Q: What does SevenNet-l3i5 (machine-learned potential) give for Ga<sub>2</sub>ScAlO<sub>6</sub> [Cm]?
A: The bulk elastic modulus is 153 GPa.

Task: estimate the GGA-PBEsol result for Sn5Si3 [P-43m].
Answer: bulk elastic modulus 55 GPa

Q: What does EAM (force field) give for Co<sub>3</sub>NiCu<sub>2</sub> [C2/m]?
A: The bulk elastic modulus is 162 GPa.

Task: estimate the PET-OMat-S+D3(BJ) (machine-learned potential) result for Y<sub>2</sub>Sc<sub>2</sub>InN<sub>5</sub> [C2/m].
Answer: bulk elastic modulus 173 GPa

Q: What does Stillinger-Weber (force field) give for CdHgZnTe<sub>3</sub> [Cm]?
A: The bulk elastic modulus is 46 GPa.

Q: What does DFT-LDA give for Cd<sub>2</sub>HgCl<sub>6</sub> [C2/m]?
A: The bulk elastic modulus is 27 GPa.

Task: estimate the PET-OMat-S (machine-learned potential) result for In<sub>2</sub>GaAl<sub>3</sub>Sb<sub>5</sub>As [Cm].
Answer: bulk elastic modulus 45 GPa

Task: estimate the PET-OMAD-S (machine-learned potential) result for AgCuZn3 [P3m1].
Answer: bulk elastic modulus 95 GPa

Q: What does PET-OMat-S (machine-learned potential) give for ordered Ga<sub>1.5</sub>Al<sub>1.5</sub>As<sub>1.5</sub>Sb<sub>0.5</sub>Bi [Cm]?
A: The bulk elastic modulus is 49 GPa.

Task: estimate the GGA-PBE result for ordered Na<sub>0.75</sub>Li<sub>0.25</sub>Br<sub>0.75</sub>Cl<sub>0.25</sub> [R3m].
Answer: bulk elastic modulus 16 GPa

Q: What does GGA-PBEsol give for ordered Cs<sub>0.25</sub>Rb<sub>0.75</sub>Cl [Im-3m]?
A: The bulk elastic modulus is 20 GPa.

Q: What does GGA-PBEsol give for ordered Cs<sub>0.25</sub>Rb<sub>0.25</sub>K<sub>0.5</sub>NbO<sub>3</sub> [I4/mmm]?
A: The bulk elastic modulus is 187 GPa.

Q: What does GGA-PBEsol give for IrNiGeSi [Pmm2]?
A: The bulk elastic modulus is 202 GPa.

Q: What does SevenNet-l3i5 (machine-learned potential) give for Li<sub>3</sub>AgMg<sub>2</sub>C<sub>4</sub>O<sub>12</sub> [P1]?
A: The bulk elastic modulus is 37 GPa.

Q: What does EAM (force field) give for PtPdNi<sub>2</sub> [Pmmm]?
A: The bulk elastic modulus is 197 GPa.

Task: estimate the PET-OMat-S (machine-learned potential) result for ordered Sn<sub>0.5</sub>Si<sub>0.5</sub>C [P3m1].
Answer: bulk elastic modulus 157 GPa

Task: estimate the GGA-PBE result for ordered AuAl<sub>1.25</sub>Ga<sub>0.75</sub> [P-43m].
Answer: bulk elastic modulus 95 GPa

Task: estimate the MACE-MPA-0 (machine-learned potential) result for FeTeS [P2<sub>1</sub>/c].
Answer: bulk elastic modulus 93 GPa

Task: estimate the MACE-MPA-0 (machine-learned potential) result for Mn2Al2PbGe [P4mm].
Answer: bulk elastic modulus 74 GPa

Task: estimate the PET-OMAD-S (machine-learned potential) result for Hg2AsI [R3m].
Answer: bulk elastic modulus 28 GPa

Task: estimate the PET-OMat-S (machine-learned potential) result for rock-salt HfN.
Answer: bulk elastic modulus 255 GPa
In experiments on HfN (Fm-3m), the bulk modulus is 260 GPa.

Q: What does PET-OMAD-S (machine-learned potential) give for Ge3SnSi2N8 [R-3m]?
A: The bulk elastic modulus is 240 GPa.

Task: estimate the GGA-PBEsol result for Ca4InAuN2 [#38] (remark: doubtful: differences from other cells or methods may come from unequal k-meshes, smearings or other settings).
Answer: bulk elastic modulus 54 GPa

Task: estimate the PET-OMat-S (machine-learned potential) result for ordered Mg<sub>0.2</sub>Cd<sub>0.2</sub>Zn<sub>0.6</sub>Se [Imm2].
Answer: bulk elastic modulus 51 GPa

Task: estimate the GGA-PBE result for ordered Al<sub>0.5</sub>Ga<sub>0.5</sub>As [P4/mmm].
Answer: bulk elastic modulus 77 GPa

Task: estimate the GGA-PBE result for Al<sub>5</sub>GaN<sub>6</sub> [P31m].
Answer: bulk elastic modulus 191 GPa

Q: What does PBE+D3(BJ) give for cubic InAs [F-43m]?
A: The bulk elastic modulus is 54 GPa.
Experiment gives it a bulk modulus of 57.9 GPa (from measured elastic constants).

Task: estimate the PET-OMat-S (machine-learned potential) result for Pb<sub>4</sub>SnSe<sub>5</sub> [I4/mmm].
Answer: bulk elastic modulus 43 GPa

Task: estimate the PET-OMAD-S (machine-learned potential) result for ordered AlP<sub>0.75</sub>Sb<sub>0.125</sub>As<sub>0.125</sub> [R3m].
Answer: bulk elastic modulus 76 GPa

Q: What does GGA-PBEsol give for ordered NiGe<sub>0.5</sub>Si<sub>0.5</sub> [Pmn2<sub>1</sub>]?
A: The bulk elastic modulus is 168 GPa.

Q: What does PET-OMat-S+D3(BJ) (machine-learned potential) give for ordered Al<sub>0.25</sub>Ga<sub>0.75</sub>Te<sub>0.5</sub>Se<sub>0.5</sub> [P3m1]?
A: The bulk elastic modulus is 28 GPa.

Task: estimate the GFN1-xTB (tight binding) result for SnSi7C8 [F-43m].
Answer: bulk elastic modulus 198 GPa